We ran DFT (r2SCAN) on Ag₃Bi₂AsSe₆ [P3̄m1] and found that its calculated energy band gap is 0.0 eV.
We ran TPSS on 4H-zinc sulphide and found that its calculated energy band gap is 2.3 eV. Measurements on it find a band gap of 3.85 eV (4H).
We ran PBEsol0 on NiBi₂HfO₆ [R3] and found that its calculated energy band gap is 4.9 eV.
When Mg₃CdSnSiO₈ [R3m] is calculated with vdW-DF2, the calculated energy band gap is 1.5 eV.
When a two-dimensional (2D) nanosheet of ZrSn₂S₃Se₃ is calculated with DFT (PBE), the calculated energy band gap is 0.4 eV.
When a two-dimensional (2D) nanosheet of ordered GeS₀.₅Se₀.₅ (in-plane ε_xx = ε_yy = +1.2%) is calculated with HSE06@PBE, the calculated energy band gap is 1.9 eV.
We ran GW (G₀W₀@PBE) on TaO₂Cl (tantalum dioxychloride) [P4/mmm] and found that its calculated energy band gap is 2.2 eV.
We ran DFT (LDA) on SnPtS4 [P-3m1] and found that its calculated energy band gap is 0.4 eV.
When zinc-blende Si₀.₅Ge₀.₅ (under an applied pressure of 2 GPa) is calculated with GW (G₀W₀@PBEsol), the calculated energy band gap is 1.0 eV. Experimentally, Si0.5Ge0.5 (alloy, amorphous) has an optical gap of 1.43 eV (film, hydrogenated a-Si,Ge:H, about 50 at.% Ge, magnetron sputtered, Tauc plot).
When ordered Si₀.₅Ge₀.₅O₂ [P2₁/c] ((001) plane strained biaxially by +0.75%) is calculated with HSE06@PBE, the calculated energy band gap is 5.0 eV.
When ordered AlP₀.₄As₀.₆ [I4̄m2] is calculated with DFT (r2SCAN), the calculated energy band gap is 1.8 eV.
When In₃GaSe₃S [P3m1] ((0001) plane strained biaxially by +1.5%) is calculated with DFT (LDA) (remark: doubtful: the gap is so narrow that the bands may be crossed or inverted), the calculated energy band gap is 0.0 eV.
We ran DFT (PBEsol) on Li₄NbO₄ [I4/m] (under an applied pressure of 4 GPa) and found that its calculated energy band gap is 0.0 eV.
We ran DFT (LDA) on ZrW₂Mo [P2/m] (under an applied pressure of 5 GPa) and found that its calculated energy band gap is 0.0 eV.
We ran B3LYP on HfTiSi₂C₄ [P3m1] and found that its calculated energy band gap is 2.3 eV.
When a two-dimensional (2D) nanosheet of AuCuO₄Br₂ is calculated with hybrid DFT (HSE06), the calculated energy band gap is 1.6 eV.
We ran DFT (PBE) on ordered Sn₀.₂₅Si₀.₇₅C [Cm] and found that its calculated energy band gap is 2.0 eV.
When ordered GaSe₀.₁₂₅S₀.₈₇₅ [P3m1] (under an applied pressure of 1 GPa) is calculated with DFT (LDA), the calculated energy band gap is 1.2 eV.
We ran BLYP on AgTaO₃ (silver tantalate) [R3̄c] and found that its calculated energy band gap is 1.9 eV.
We ran DFT (PBE) on D022 TaAl3 [I4/mmm] (-2% uniaxial strain along [001]) and found that its calculated energy band gap is 0.0 eV. Measurements on unstrained TaAl3 (I4/mmm) find a band gap of 0 eV (metallic, no gap).
We ran DFT (LDA) on Ta₄NbCr₃C₄ [Pm] and found that its calculated energy band gap is 0.0 eV.
We ran DFT (PBEsol) on YNbO4 [P21/c] (-0.5% biaxial strain in the (100) plane) and found that its calculated energy band gap is 2.2 eV. Experimentally, unstrained YNbO4 (C2/c) has a band gap of 4.1 eV (powder, absorption edge and luminescence excitation).
When Mg3ZnS4 [Cmmm] (at 6 GPa) is calculated with r2SCAN+D4, the calculated energy band gap is 1.9 eV.
When ordered Ge₁.₅Sn₁.₅N₄ [P6̄] is calculated with DFT (r2SCAN), the calculated energy band gap is 1.2 eV.